Compound; Space group; System; Method; Remark; Result; lab value
Cd2AgIn; F-43m, cubic; -; PET-OMat-S (machine-learned potential); without LO-TO splitting; highest phonon wavenumber at q = 0 (without LO–TO splitting) 96 cm-1; -
WSe2; -; freestanding sheet; revPBE; -; electron affinity χ 3.51 eV; -
Ge3Si5C5Sn3; R3m; +4.5% biaxial strain in the (0001) plane; DFT (PBE); -; V/N 18.0 Å^3/atom; -
SiGe9; Imm2; -1.5% biaxial strain in the (100) plane; DFT (PBEsol); -; V/N 22.2 Å^3/atom; -
InSe; P63/mmc, hexagonal; started as wurtzite; HSE06 hybrid DFT; -; theoretical energy band gap 0.00 eV; InSe (γ): band gap 1.25 eV (direct, bulk)
YNi9In2; P4/mbm; -; DFT (PBE); -; net magnetic moment μ 0.12 μB per atom; -
WReO6; -; freestanding sheet, +1.2% biaxial strain in its plane; DFT (PBE); -; "avg. NN distance rNN 1.817 Å; vertical distance between the top and bottom atoms 6.294 Å; minimum distance from W to its nearest neighbors 1.692 Å; longest W bond length in the first coordination shell 1.988 Å"; -
Si; -; -; RPBE; -; "Hill shear modulus 63.90 GPa; Hill-averaged Young's modulus 153.8 GPa; C44 77.00 GPa; vt (polycrystal) 5.355 km s⁻¹; Debye temperature from elastic wave velocities 638.9 K"; shear modulus 63.7 GPa (diamond cubic, 300 K, square root of c44(c11-c12)/2 from single-crystal constants), Young's modulus 160 GPa (roughly), C44 79.6 GPa (diamond, single crystal, pure), transverse speed of sound 5.84 km/s (approximate, anisotropic), Debye temperature 658 K (diamond)
AlV2O4; Fd-3m, cubic; started as Imma; DFT-LDA; "not the ground state; doubtful: the cell's symmetry or starting geometry may have kept it from a lower structure"; "max. atomic spin moment ms 0.000 Bohr magnetons; total-energy difference E − E_Fd-3m -0.03 meV per atom"; -
Fe3Co2Mn; P4/mmm, tetragonal; -; DFT (PBE); -; net magnetic moment μ 2.05 μB per atom; -
MnS; Cmc21, orthorhombic; -; DFT-LDA; -; max. atomic spin moment ms 3.706 Bohr magnetons; MnS (α, Fm-3m): ordered moment 5 μB (for Mn, low temperature, neutron diffraction)
TaTi3Si4; Pmmm, orthorhombic; +0.5% biaxial strain in the (100) plane; DFT (PBE); -; "lattice parameter a 3.578 Å; b 4.425 Å; lattice constant c 7.606 Å; ρ_calc 6.024 g/cm³; avg. NN distance rNN 2.604 Å; minimum distance from Ti to its nearest neighbors 2.586 Å"; -
alpha-Sn; -; -; PBE+SOC; -; electronic density of states near the Fermi level (within about 0.2 eV) 0.085 states/eV per atom; -
ordered Ge0.5Si0.5O2; Cmmm, orthorhombic; -; GW (G0W0@PBEsol); -; theoretical energy band gap 5.73 eV; -
ordered Ge0.75Si0.25; Pmn21, orthorhombic; +1.5% uniaxial strain along [001]; Tersoff (force field); -; "E_strain 2.171 meV per atom; uniaxial stress (tension positive) 2.126 GPa"; -
ZrNiSn; F-43m; on the lattice of ZrPtSn; MACE-MPA-0+D3(BJ) (machine-learned potential); -; "polycrystalline longitudinal elastic wave velocity vl 4.540 km s⁻¹; vt (polycrystal) 2.808 km s⁻¹; Debye temperature from elastic wave velocities 332.5 K"; unstrained ZrNiSn (F-43m): Debye temperature 398 K (from elastic constants, speeds of sound)
Ti4CN3; Pmmm, orthorhombic; -; DFT-LDA; without LO-TO splitting; highest phonon wavenumber at q = 0 (without LO–TO splitting) 669 cm-1; -
Al4Ga3As7; R3m, rhombohedral; R3m order with 43% unlike pairs; DFT (PBE); -; total energy with respect to the R3m configuration with 14% unlike-atom pairs 1.421 meV per atom; -
MgZnW2O8; P2; +1.2% uniaxial strain along [001]; DFT (PBEsol); -; "E_strain 0.947 meV per atom; uniaxial stress (tension positive) 2.512 GPa"; -
ordered Na0.75Li0.25Cl; P-43m, cubic; -; PET-OMAD-S (machine-learned potential); -; incompressibility 19 GPa; -
GaP; -; -; DFT (PBEsol); -; static relative permittivity 12.7; static permittivity 11.1 (zincblende, 298 K)
ordered ZnS0.5Se0.5; P3m1, trigonal; +3% biaxial strain in the (0001) plane; rVV10; -; V/N 22.8 Å^3/atom; -
Ta5NbV2C8; P2/m, monoclinic; +0.5% uniaxial strain along [100]; r2SCAN meta-GGA; -; "lattice parameter a 6.256 Å; b 3.120 Å; lattice constant c 8.789 Å; ρ_calc 11.57 g/cm³; avg. NN distance rNN 2.185 Å; minimum distance from Nb to its nearest neighbors 2.206 Å"; -
MgCdZn4O6; Cm, monoclinic; -2.4% uniaxial strain along [010], other dimensions held; SevenNet-l3i5+D3(BJ) (machine-learned potential); -; "E_strain 4.108 meV per atom; uniaxial stress (tension positive) -4.344 GPa"; -
ScRuGe; P-62m, hexagonal; -; PET-OMat-S (machine-learned potential); -; V/N 16.4 Å^3/atom; -
CdInAlO4; R3m, rhombohedral; +1.6% biaxial strain in the (11-20) plane; r2SCAN meta-GGA; -; theoretical Eg (direct) 1.465 eV; -
InScN2; P-4m2; -; DFT (PBEsol); -; theoretical Eg (direct) 1.918 eV; -
Ag3Zn3Ga2; Amm2, orthorhombic; -; MACE-MPA-0 (machine-learned potential); -; incompressibility 68 GPa; -
In3P2Sb; C222, orthorhombic; -; DFT (PBE); -; ΔE relative to the I-4m2 configuration -0.209 meV per atom; -
ScInAlN3; Cm, monoclinic; -3.6% biaxial strain in the (001) plane, other dimensions held; DFT (PBEsol); -; theoretical Eg (direct) 1.678 eV; -
SnGe5Se2Te4; Cm, monoclinic; +2% uniaxial strain along [001], other dimensions held; DFT (PBE); -; "orientationally averaged effective hole mass (harmonic average) 0.232 m0; E_strain 2.531 meV per atom; uniaxial stress (tension positive) 1.417 GPa"; -
Li5SbO5; C2/m, monoclinic; -1.5% uniaxial strain along [001]; PET-OMat-S (machine-learned potential); -; V/N 9.9 Å^3/atom; unstrained Li5SbO5 (C2/m): volume 9.64 Å³/atom (diffraction)